First-principles data

- Cu2InAlSe4 [I-42m]: GW (G0W0 from HSE06) theoretical smallest direct gap 1.123 eV
- trigonal Ga₅InSb₆ [P3m1, trigonal], (101̄0) in-plane biaxial strain of -1%: HSE12s theoretical smallest direct gap 0.366 eV, energy relative to the unstrained cell 2.238 meV/atom, mean in-plane stress, positive in tension -1.218 GPa
- trigonal CdMgO₆Zn₄ [P3m1, trigonal]: TASK theoretical smallest direct gap 1.411 eV
- orthorhombic cesium auride [Cmcm, orthorhombic]: optB88-vdW theoretical smallest direct gap 0.252 eV
- hexagonal Hf₂N₂S [P6₃/mmc, hexagonal]: DFT (PBEsol) theoretical smallest direct gap 1.885 eV
- tetragonal Ca₂LiOSb [P4/mmm, tetragonal]: rMS-RPBEl theoretical smallest direct gap 0.618 eV
- gamma-GaSe [R3m], +4.5% shear strain between [11-20] and [1-100]: LDA (VWN) theoretical smallest direct gap 0.761 eV [lab value: unstrained GaSe (R3m): band gap = 2.0 eV]
- Si5C3 [I-42m], -1.5% uniaxial strain along [001]: MS-PBEl theoretical smallest direct gap 0.324 eV
- cubic AsCsRb₂ [Fm3̄m, cubic], at the lattice parameters of CsK₂As: PBE0 theoretical smallest direct gap 2.504 eV
- TiGe3C4 [P3m1], on the lattice of TiSi3C4: LC-ωPBE theoretical smallest direct gap 6.908 eV
- orthorhombic Hg₄PbSe₅ [Imm2, orthorhombic]: HSE06 hybrid DFT theoretical smallest direct gap 1.254 eV
- Te4Sb3AsI4 [Cm]: DSH theoretical smallest direct gap 1.273 eV
- trigonal MgSe₂Zn [P3m1, trigonal]: B1WC theoretical smallest direct gap 2.611 eV
- Nowotny–Juza lithium zinc arsenide, uniaxially strained by +1% along [110]: DFT-LDA theoretical smallest direct gap 0.473 eV [lab value: unstrained LiZnAs (F-43m): band gap = 1.51 eV (300 K, optical absorption edge)]
- AsOF [Pna21], +3% uniaxial strain along [001]: r2SCAN-L theoretical smallest direct gap 4.387 eV
- sinoite (disilicon dinitride oxide), strained +3.38% in shear between [001] and [100]: r2SCAN0 theoretical smallest direct gap 7.626 eV
- Ca3SiO [Imma], +2% biaxial strain in the (001) plane: HSE06 hybrid DFT theoretical smallest direct gap 0.575 eV, energy relative to the unstrained cell 7.347 meV/atom, mean in-plane stress, positive in tension 2.731 GPa [lab value: unstrained Ca3SiO (Imma): band gap = 0.87 eV (powder, diffuse reflectance)]
- cubic magnesia [Pm3̄n, cubic]: GW (G0W0 from HSE06) theoretical smallest direct gap 5.918 eV [lab value: MgO (Fm-3m): band gap = 7.8 eV]
- rhombohedral InN₄Sc₂Y [R3m, rhombohedral]: DFT-LDA theoretical smallest direct gap 1.435 eV
- trigonal magnesium orthotitanate [P3̄m1, trigonal]: optB86b-vdW theoretical smallest direct gap 4.397 eV
- rhombohedral Al₃N₄Sc [R3m, rhombohedral], under biaxial strain of +1.5% in the (0001) plane, other dimensions fixed: HSEsol theoretical smallest direct gap 4.359 eV
- half-Heusler lithium zinc phosphide, pressurized to 6 GPa: DFT (PBEsol) theoretical smallest direct gap 2.066 eV
- Pb3SnSeTe3 [P4/mmm]: HSE06 hybrid DFT theoretical smallest direct gap 0.163 eV
- double perovskite La₂LiNbO₆, (001) in-plane biaxial strain of +0.5%: DFT (PBEsol) theoretical smallest direct gap 3.523 eV